We ran PBE+D4 on orthorhombic ordered Mg$_{0.5}$Zn$_{0.5}$F$_2$ in No. 65 (-2.25% biaxial strain parallel to (001)) and found that its cell volume per atom is 11.5 A^3/atom.
When cubic In in No. 229 is calculated with PET-MAD-S 1.6 (machine-learned potential), the cell volume per atom is 26.4 A^3/atom. Experiment gives In (I4/mmm) a volume of 26.02 Å³/atom (diffraction).
We ran LDA (VWN) on a freestanding sheet of InSe (uniaxial Δa/a$_0$ = +1%, with a the shortest lattice vector) and found that its calculated direct band gap is 1.881 eV.
We ran GW (G₀W₀@PBEsol) on B1 LiCl (+4.5% biaxial strain in (110), no Poisson relaxation) and found that its calculated direct band gap is 8.381 eV. As measured, unstrained LiCl (NaCl structure, Fm-3m) has a band gap of 9.4 eV.
When cubic diamond (C) is calculated with r2SCAN+D3(BJ), the calculated direct band gap is 5.903 eV. In experiments on C (Fd-3m), the smallest direct gap is 7.06 eV (extrapolated to 0 K, by spectroscopic ellipsometry, on type IIa diamond, or 7.14 eV by another analysis of the spectra).
We ran SCAN on trigonal CoNi$_3$Si$_2$ in No. 164 and found that its density of states within about 0.2 eV of the Fermi energy is 0.533 states/eV per atom.
When orthorhombic ZrIrSi$_2$ in No. 31 is calculated with revPBE (remark: doubtful: it includes the strain energy of another functional's geometry), the formation energy is -0.70 eV atom⁻¹.
When trigonal TiSiC$_2$ in No. 156 (-1% biaxial strain parallel to (0001)) is calculated with r2SCAN, the E$_{strain}$ is 3.046 meV/atom and the direction-averaged in-plane stress σ$_{ip}$ (positive for tension) is -4.248 GPa.
We ran r2SCAN on rhombohedral MgCdZrGeO$_6$ in No. 146 and found that its average electron effective mass is 0.38 m₀.
When TiNbN2 in I41/amd is calculated with PBEsol, the cell volume per atom is 9.9 A^3/atom.
When cubic perovskite BaTiO$_3$ (+2.4% biaxial strain parallel to (001)) is calculated with PBE, the cell volume per atom is 13.5 A^3/atom. When unstrained BaTiO3 (Pm-3m) is measured, the volume is 13.14 Å³/atom (298 K, diffraction).
When cubic CoMo in No. 221 is calculated with PBE (remark: not the ground state), the density of states within about 0.2 eV of the Fermi energy is 1.457 states/eV per atom, the spin polarization around the Fermi energy is -17.23 % and the largest atomic spin magnetic moment is 1.527 μ_B.
When VTaO4 in Cmmm (+1% biaxial strain in the (100) plane) is calculated with PBE, the cell volume per atom is 11.5 A^3/atom.
When orthorhombic Mg$_3$SeTe$_2$ in No. 21 is calculated with r2SCAN, the hole effective mass (harmonic mean over directions) is 0.544 m₀.
When tetragonal Si$_2$CGe in No. 115 is calculated with PBE+D3(BJ), the cell volume per atom is 14.9 A^3/atom.
When SnGeSi in Imm2 (-0.8% biaxial strain in the (100) plane) is calculated with r2SCAN, the longest Sn–neighbour distance in the first coordination sphere is 2.748 Å and the strain perpendicular to the (100) plane is 0.430 %.
We ran r2SCAN on trigonal In$_5$BN$_6$ in No. 157 and found that its single-crystal elastic constant C13 is 104.0 GPa, its single-crystal elastic constant C33 is 285.9 GPa, its single-crystal elastic constant C44 is 66.61 GPa, its Poisson's ratio (Voigt–Reuss–Hill average) is 0.307, its longitudinal sound velocity v$_l$ (polycrystalline) is 6.119 km/s and its S-wave velocity of the polycrystalline material is 3.229 km/s.
When Ga3Al2P5 in R3m is calculated with HSE06, the calculated direct band gap is 2.757 eV.
When trigonal LaYO$_3$ in No. 156 (-1.5% [1$\bar{1}$00] uniaxial strain) is calculated with PBE, the cell volume per atom is 15.3 A^3/atom.
We ran PET-OMat-S (machine-learned potential) on a freestanding sheet of Sb$_2$S$_3$ (biaxial in-plane strain ε = +0.5%) and found that its lowest zone-center optical phonon frequency (negative if imaginary) is 45.51 cm-1.
When monoclinic VPtTe$_4$ in No. 10 (+1.5% biaxial strain parallel to (100)) is calculated with PBE+D3(BJ), the density of states within about 0.2 eV of the Fermi energy is 0.642 states/eV per atom, the spin polarization around the Fermi energy is 50.43 %, the largest atomic spin magnetic moment is 1.573 μ_B, the E$_{strain}$ is 3.279 meV/atom and the direction-averaged in-plane stress σ$_{ip}$ (positive for tension) is 1.389 GPa.
When trigonal In$_2$AlP$_3$ in No. 156 (+2% biaxial strain in (11$\bar{2}$0), no Poisson relaxation) is calculated with GW (G₀W₀@PBE), the calculated direct band gap is 1.312 eV.
When monoclinic ordered Zr$_{0.5}$Ti$_{0.5}$O$_2$ in No. 4 is calculated with revPBE, the calculated direct band gap is 2.549 eV. In experiments on Zr0.5Ti0.5O2 (alloy, Pbcn), the band gap is 3.65 eV (diffuse reflectance at room temperature).
When TaNbN2 in P-6 (-3% biaxial strain in the (0001) plane) is calculated with PBEsol, the cell volume per atom is 10.7 A^3/atom.